Simulation summary

formula; space group; system; observed; method; result
YRu2RhSi2; Cmmm, #65; -; -; PBEsol; "unit cell dimension a 5.533 angstrom; lattice parameter b 9.487 angstrom; lattice parameter c 3.603 angstrom; density 7.903 g/cm^3; average nearest-neighbor distance 2.523 angstrom; shortest bond length from Si to its first coordination sphere 2.397 angstrom"
MgCo6As3P; P-6m2; -; -; PBE; "unit cell dimension a 6.779 angstrom; lattice parameter c 3.462 angstrom"
FeSi-type OsSi; -; +1% biaxial strain parallel to (111); "unstrained OsSi (FeSi type, P213): density 13.71 g/cm³; unstrained OsSi (P213): a = 4.727 Å (experimental value quoted from Göransson et al.)"; PBEsol; "unit cell dimension a 4.765 angstrom; density 13.40 g/cm^3; average nearest-neighbor distance 2.385 angstrom; shortest bond length from Os to its first coordination sphere 2.370 angstrom; longest center-to-vertex distance in the Os coordination polyhedron 2.434 angstrom; lattice strain Δd/d_0 of the (111) planes -0.568 %"
Pd3In3Sn2; R3m; -; -; PBE; "unit cell dimension a 4.541 angstrom; lattice parameter c 30.57 angstrom; density 8.225 g/cm^3; average nearest-neighbor distance 2.819 angstrom; shortest bond length from In to its first coordination sphere 2.755 angstrom; longest center-to-vertex distance in the In coordination polyhedron 3.758 angstrom"
ordered W0.5Mo0.5S1.5Se0.5; P3m1, #156; -; -; PBE+D3(BJ); "unit cell dimension a 3.182 angstrom; lattice parameter c 24.53 angstrom; density 7.026 g/cm^3; average nearest-neighbor distance 2.426 angstrom; shortest bond length from W to its first coordination sphere 2.406 angstrom; longest center-to-vertex distance in the W coordination polyhedron 2.526 angstrom"
CuGaSTe; R3m, #160; +1% [0001] uniaxial strain; -; PBEsol; "unit cell dimension a 3.961 angstrom; lattice parameter c 19.79 angstrom; density 5.428 g/cm^3; average nearest-neighbor distance 2.348 angstrom; longest center-to-vertex distance in the S coordination polyhedron 2.314 angstrom; strain averaged over the two transverse directions -0.199 %"
Y2RhZn; P4/mmm, #123; -1.5% biaxial strain parallel to (001); -; PBE; "unit cell dimension a 3.453 angstrom; lattice parameter c 7.133 angstrom; density 6.756 g/cm^3; average nearest-neighbor distance 3.000 angstrom; shortest bond length from Y to its first coordination sphere 2.976 angstrom; longest center-to-vertex distance in the Y coordination polyhedron 3.732 angstrom"
Sn2Si3C4Ge; R3m; +0.5% biaxial strain in the (0001) plane; -; PBEsol; "unit cell dimension a 3.434 angstrom; lattice parameter c 42.62 angstrom; density 5.063 g/cm^3; average nearest-neighbor distance 1.997 angstrom; shortest bond length from Ge to its first coordination sphere 2.264 angstrom; longest center-to-vertex distance in the Ge coordination polyhedron 2.264 angstrom"
ordered Si0.5Ge0.5; P-6m2, #187; -; -; PBE; "unit cell dimension a 3.954 angstrom; lattice parameter c 6.522 angstrom; density 3.787 g/cm^3; average nearest-neighbor distance 2.403 angstrom; shortest bond length from Ge to its first coordination sphere 2.426 angstrom; longest center-to-vertex distance in the Ge coordination polyhedron 2.501 angstrom"
ordered Hf0.5Zr0.5C; R-3m, #166; -; -; PBE; "unit cell dimension a 3.309 angstrom; lattice parameter c 32.42 angstrom; density 9.516 g/cm^3; average nearest-neighbor distance 2.337 angstrom; shortest bond length from Zr to its first coordination sphere 2.347 angstrom; longest center-to-vertex distance in the Zr coordination polyhedron 2.351 angstrom"
TaPO5; C2/c, #15; -; -; r²SCAN; "unit cell dimension a 7.450 angstrom; lattice parameter b 7.379 angstrom; lattice parameter c 7.422 angstrom; density 5.464 g/cm^3; average nearest-neighbor distance 1.641 angstrom; lattice angle β of the conventional cell 119.6 deg"
ordered Sc0.75In0.25N; C2/m, #12; -0.5% biaxial strain parallel to (001); -; PBE; "unit cell dimension a 10.61 angstrom; lattice parameter b 3.218 angstrom; lattice parameter c 5.598 angstrom; density 5.387 g/cm^3; average nearest-neighbor distance 2.236 angstrom; shortest bond length from N to its first coordination sphere 2.217 angstrom"